Computed values

A (010) film of MgAl5 (about 7 Å thick ({110} on the underlying cubic axes), with Si for the outermost Al) was studied in DFT (PBEsol), where its density of states within about 0.2 eV of the Fermi level equals 0.361 states/eV per atom.
CdPdO2 (Pmna) was studied in DFT (PBE), where its volume equals 14.6 Å³ per atom.
Within DFT (r2SCAN), the (010) surface of Ta2WCN2 (Amm2) (8.8 Å film) is found to have a work function of 4.30 eV.
A sheet of BiSb3S3Te3 (Cm) (2 layers) was studied in r²SCAN+D3(BJ), where its calculated band gap equals 0.51 eV.
Within PBEsol+D3(BJ), the Zn2SSe(11-20) surface (P3m1) (9.9 Å thick film) is found to have an electron affinity of 3.91 eV.
the WMoSi4(010) surface (Cmmm) (3.9 Å thick film) was studied in DFT (PBEsol), where its density of states within about 0.2 eV of the Fermi level equals 1.126 states/eV per atom.
A substitutional tantalum impurity at the molybdenum site in MoSiC2 (R3m) (25% Ta-doped) was studied in DFT (PBEsol), where its density of states within about 0.4 eV of the Fermi level equals 0.416 states/eV per atom.
Within hybrid DFT (HSE06), neutral antisite selenium on the sulfur sublattice (6-fold site) in a sheet of Sc4S3Se3 (supercell size: 20 atoms) is found to have an electron affinity of 4.60 eV.
the IrSi2(111) surface (Fm-3m) (9.8 Å thick film) was studied in DFT (LDA), where its density of states within about 0.2 eV of the Fermi level equals 0.607 states/eV per atom.
The (010) surface of Ti3MoN2 (Imm2) (4.1 Å film) was studied in DFT (r2SCAN), where its density of states within about 0.2 eV of the Fermi level equals 0.909 states/eV per atom.
Within DFT (PBE), the Cu3Sn(0001) surface (P63/mmc) (8.6 Å thick film) is found to have a mean distance to the nearest neighbour of 2.641 Å, a distance between the film's outermost nuclei of 6.838 Å and a shortest distance between two atoms of 2.585 Å.
ZrGe2SiO8 (Cmmm) was studied in DFT (PBEsol), where its formation energy equals -2.34 eV per atom.
Within DFT (PBE), the (100) surface of LuZrSb (I4/mmm) (4.3 Å film) is found to have a density of states within about 0.2 eV of the Fermi level of 1.532 states/eV per atom.
A neutral vacant oxygen site (9-fold site) in strontium cerate (P3m1) (45 atoms per supercell, pure elements as reference) was studied in DFT (PBE), where its formation energy equals 3.62 eV.
Within PBE+D3(BJ), an isolated sheet of Ge2P2Te (P-3m1) (2L) is found to have a mean distance to the nearest neighbour of 2.425 Å, a height between the outermost atoms of 17.87 Å and a mean spacing of the layers of 10.11 Å.
beta-lutetium pyrosilicate was studied in PBE0@PBE, where its calculated band gap equals 7.42 eV. Measurements on it find an optical gap of 7.15 eV (10 K, exciton peak in synchrotron VUV luminescence excitation).